Calculated properties

orthorhombic VMoB3 in No. 38, Amm2 atomic arrangement with 56% mixed pairs
functional: HSE12s
computed band gap: 0.00 eV

rhombohedral MgHg4S2Se3 in No. 160, (0001) biaxial strain, ε = -1.5%
functional: BLYP
computed band gap: 0.00 eV

Sb3Ga3P2As4 in P3m1
functional: LDA
computed band gap: 0.00 eV

tetragonal HfZr4C4As in No. 139
functional: HSE06
computed band gap: 0.00 eV

W4Se5Te3 in Cm, +2.4% uniaxial strain along [010]
functional: HSE06@PBE
computed band gap: 1.26 eV

monoclinic InNbS3 in No. 11, (100) biaxial strain, ε = +1%
functional: rev-vdW-DF2
computed band gap: 0.00 eV

rhombohedral CdPb3S3Se in No. 160
functional: HSE06
computed band gap: 1.09 eV

trigonal NiCu10Al3 in No. 156, P = 12 GPa
functional: vdW-DF3-opt1
computed band gap: 0.00 eV

monoclinic Pb3O4 (trilead tetraoxide) in No. 14, at the lattice parameters of Sn3O4
functional: HSE12s
computed band gap: 2.80 eV
measured: unstrained Pb3O4 (red lead, P42/mbc): band gap 2.14 eV

orthorhombic Ni2AgCu6Sn3 in No. 44, P = 10 GPa
functional: SG4
computed band gap: 0.00 eV

monoclinic Y4SbTe3S in No. 8, at the lattice parameters of Sc4SbTe3S
functional: HSE06
computed band gap: 0.00 eV

rhombohedral MoH3F3 in No. 160, P = 4 GPa
functional: GW (G0W0 from PBE)
computed band gap: 4.64 eV

monoclinic Mo2Ir3Co3 in No. 6
functional: MVS
computed band gap: 0.00 eV

tetragonal La2CdZnP2O2 in No. 115, at the lattice parameters of La2CdZnAs2O2
functional: LDA
computed band gap: 0.82 eV

rock-salt ZnO in Fm-3m, +1.5% uniaxial strain along [001]
functional: TASK
computed band gap: 2.30 eV
measured: unstrained ZnO (P63mc): band gap 3.28 eV (powder, 300 K, photoluminescence)

Mg2CdSn3O6 in Cm
functional: rev-vdW-DF2
computed band gap: 1.40 eV

rhombohedral BaLa2Ir in No. 166, (0001) biaxial strain, ε = -1%
functional: vdW-DF-cx
computed band gap: 0.00 eV

orthorhombic YSiNO2 in No. 74
functional: PBE0
computed band gap: 4.53 eV

orthorhombic Ni2Co3Ru5 in No. 38, Amm2 atomic arrangement with 50% mixed pairs
functional: OFR2
computed band gap: 0.00 eV

orthorhombic La2NiSb in No. 62
functional: BEEF-vdW
computed band gap: 0.00 eV

AgCu3Sn3 in I4mm
functional: MS-PBEl
computed band gap: 0.00 eV

Sb2O3 in P21/m, at 4 GPa
functional: LDA (VWN)
computed band gap: 2.53 eV
measured: Sb2O3 (senarmontite, Fd-3m) at ambient pressure: band gap 4.2 eV

L12 uranium trialuminide, under uniaxial strain of +2.25% in the [001] direction, other dimensions fixed
functional: PBEsol+SOC
remark: not the ground state
computed band gap: 0.00 eV
measured: unstrained UAl3 (Pm-3m): band gap 0 eV (a metal, no gap)

tetragonal SrCu4Ge3 in No. 123, at the lattice parameters of SrAg4Ge3
functional: SCAN+rVV10
computed band gap: 0.00 eV